InGaSe2 (space group P-6m2) | PBE+D3 | volume: 28 Å³/atom
sphalerite-type cadmium telluride | GGA-PBEsol | hole mass (harmonic mean over directions): 0.137 m_e; vs experiment: hole mass = 0.72 m_e
InGaAl2O6 (space group R3), -2.4% biaxial strain in the (0001) plane | GGA-PBEsol | mean electron effective mass: 0.33 m_e
orthorhombic bismuth oxide fluoride (BiOF) (space group Fddd) | HSE06@PBE | calculated smallest direct gap: 4.392 eV; vs experiment: BiOF (P4/nmm): band gap = 3.93 eV (powder, diffuse reflectance)
tetragonal ordered Ca0.5Sr0.5TiO3 (space group P4mm) | GGA-PBE | volume: 12 Å³/atom
rhombohedral Hg2Be5S6Te (space group R3m) | PET-OMat-S (machine-learned potential) | volume: 19 Å³/atom
Fe (space group Fm-3m) | GGA-PBEsol | elastic constant C12: 235.0 GPa | elastic constant C44: 269.6 GPa
ZrS3 (space group P21/m), on the lattice of TiS3 | DFT-LDA (remark: doubtful: the gap is so narrow that the bands may be crossed or inverted) | calculated band gap: 0.0 eV; vs experiment: unstrained ZrS3 (monoclinic, P21/m): optical gap = 2.17 eV (single crystal, optical transmission)
orthorhombic RuTaO4 (space group Cmmm), at 15 gigapascals | GGA-PBEsol | volume: 11 Å³/atom
tetragonal copper(II) oxide (CuO) (space group P4/nmm) | r²SCAN | density of states within about 0.2 eV of the Fermi level: 0.463 states/eV per atom | mean Fermi velocity: 5.124 10⁵ m/s
InAlAsSb (space group R3m) | SevenNet-l3i5 (machine-learned potential) | formation energy: -0.2 eV/atom
MgZnO2 (space group P-3m1), +1.2% uniaxial strain along [11-20] | r²SCAN | calculated band gap: 2.6 eV; vs experiment: MgZnO2 (alloy, P63mc): band gap = 4.5 eV (film)
trigonal Al3Pd2 (space group P-3m1), cell parameters taken from Al3Ni2 | GGA-PBEsol | density of states within about 0.2 eV of the Fermi level: 0.209 states/eV per atom
G-phase Ta6Fe16Si7 (space group Fm-3m) | GGA-PBE | lattice constant a: 11.19 Å
trigonal ordered InSe0.75S0.25 (space group P3m1) | PET-MAD-S 1.6+D3(BJ) (machine-learned potential) (remark: without LO-TO splitting) | highest zone-center phonon frequency: 273 cm-1
BaTiO3 (space group I4/m), +2% biaxial strain in the (001) plane | GGA-PBE (remark: doubtful) | hole mass (harmonic mean over directions): 2.261 m_e
epsilon-indium monoselenide | optB88-vdW | energy relative to the C2/m structure: -8.98 meV/atom
ScB2AlN4 (space group P-42m) | MACE-MPA-0+D3(BJ) (machine-learned potential) | formation energy: -1.0 eV/atom
rhombohedral SrCo2HfO6 (space group R-3c) | r²SCAN | net magnetic moment: 0.0 μB/atom
hexagonal dihafnium sulfide (Hf2S) (space group P6_3/mmc) | SevenNet-l3i5 (machine-learned potential) | volume: 20 Å³/atom
tetragonal FeCo4Ni3 (space group P-4m2) | PET-OMat-S (machine-learned potential) (remark: without LO-TO splitting) | highest zone-center phonon frequency: 263 cm-1
cubic tungsten(VI) oxide (WO3) (space group Pm-3m) | DFT-LDA | bulk modulus: 261 GPa; vs experiment: WO3 (P21/c): bulk modulus = 27 GPa
trigonal ordered Ga0.5Al0.5Bi (space group P3m1) | PET-OMat-S (machine-learned potential) | volume: 34 Å³/atom
rock-salt LaAs (space group Fm-3m) | GGA-PBEsol | lattice constant a: 6.110 Å | density: 6.226 g/cm³ | mean distance to the nearest neighbour: 3.055 Å | shortest distance from As to its first shell of neighbours: 3.055 Å | longest distance from As to its first shell of neighbours: 3.055 Å; vs experiment: a = 6.13 Å (NaCl type (B1))
orthorhombic Y2Zr3Al3 (space group Amm2), +2% (010) biaxial strain | GGA-PBE | density of states within about 0.2 eV of the Fermi level: 0.867 states/eV per atom | energy relative to the unstrained cell: 3.405 meV/atom | mean in-plane stress, positive in tension: 1.354 GPa
In2Al4N5P (space group P3m1) | GGA-PBEsol | density of states within about 0.4 eV of the Fermi level: 0.045 states/eV per atom
Sn2SbPCl2, sheet, on the lattice of Sn2AsPCl2 | HSE06@PBE | calculated smallest direct gap: 1.541 eV
hexagonal CaCuP (space group P6_3/mmc), -0.5% (0001) biaxial strain | GGA-PBEsol (remark: doubtful: the cell may not be fully relaxed) | volume: 18 Å³/atom
tetragonal KCu4S3 (space group P4/mmm) | GGA-PBE | density of states within about 0.2 eV of the Fermi level: 0.433 states/eV per atom
cubic gallium bismuthide (GaBi) (space group F-43m), cell parameters taken from GaSb | PET-OMAD-S (machine-learned potential) | shear modulus (Hill average): 12.03 GPa | Young's modulus (Hill average): 33.98 GPa | elastic constant C11: 73.62 GPa | elastic constant C12: 60.56 GPa | elastic constant C44: 18.08 GPa | Poisson's ratio (Hill average): 0.413
C15 ScAl2 (space group Fd-3m) | PET-OMat-S (machine-learned potential) | volume: 18 Å³/atom
Ga2AlP3 (space group P3m1), +2.4% uniaxial strain along [1-100] | GGA-PBEsol | volume: 21 Å³/atom